When the (110) surface of Fe2PtPd (P4/mmm) (3.8 Å film) is calculated with r2SCAN, the electron work function is 4.81 eV.

When Zr on the W site (Zr_W) in wolframite-type magnesium tungstate (#13) (1 in 4) is calculated with PBEsol, the calculated largest eigenvalue gap in the neighborhood of the Fermi level is 3.163 eV and the calculated gap between the highest occupied and lowest unoccupied levels is 0.000 eV. Measurements on MgWO4 (P2/c) find an optical gap of 4.17 eV (at an unstated temperature, by ultraviolet–visible spectroscopy, on a sample made by solid-state reaction).

When the (100) surface of TaVO5 (P4/n) (10.2 Å film) is calculated with MS1 (remark: doubtful: the cell's symmetry or starting geometry may have kept it from a lower structure), the calculated band gap is 1.70 eV.

We ran LDA on Ni on the Zn site (Ni_Zn) in SrCa2Zn2 (#139) (10% Ni) and found that its electronic density of states near the Fermi level (within about 0.4 eV) is 0.953 states/eV per atom.

We ran LDA on Ta3V2Ni (#65) and found that its electronic density of states near the Fermi level (within about 0.4 eV) is 1.181 states/eV per atom.

When a neutral Ir monovacancy (V_Ir) in Ca2Ir2GeSi (#99) (24-atom cell) is calculated with TM, the electronic density of states near the Fermi level (within about 0.4 eV) is 0.505 states/eV per atom.

We ran WC on the (110) surface of Ni2GaSi (P4/mmm) (7.9 Å film) and found that its electron work function is 4.85 eV.

We ran PBEsol on TiNb2Cu (P4mm) and found that its atomic volume is 15.8 Å³/atom.

We ran sX-LDA on the (10-10) surface of MgCuP (P63mc) (6.8 Å film) and found that its calculated minimum direct band gap is 0.683 eV.

When Te on the Al site (Te_Al) in rhombohedral perovskite BiAlO3 (1 in 8) is calculated with r2SCAN+rVV10, the calculated gap between the highest occupied and lowest unoccupied levels is 0.484 eV.

When TaO (tantalum monoxide) (#221) is calculated with PBEsol, the E_f is -2.07 eV per atom.

When In7RuSb8 (#115) (far pair) is calculated with HSE06, the total spin magnetic moment of the cell is 2 μB and the largest on-site spin moment is 0.675 μB.

When Ti2Se3 (#163) is calculated with PBEsol, the electronic density of states near the Fermi level (within about 0.4 eV) is 0.644 states/eV per atom.

When Li3MnO4 (lithium manganate(V)) (#31) is calculated with HSE06, the unit-cell edge length a is 6.251 Å, the length of lattice vector b is 5.376 Å and the c is 4.934 Å.

We ran r2SCAN+rVV10 on a 2D form of MnPt3O8 (#166) (2 layers) (remark: not the ground state) and found that its magnetic moment per atom is 0.25 μB/atom.

We ran PBEsol on BaGe3TeSe3 (#8) and found that its avg. NN distance (Se) is 2.544 Å and its avg. NN distance (Te) is 2.654 Å.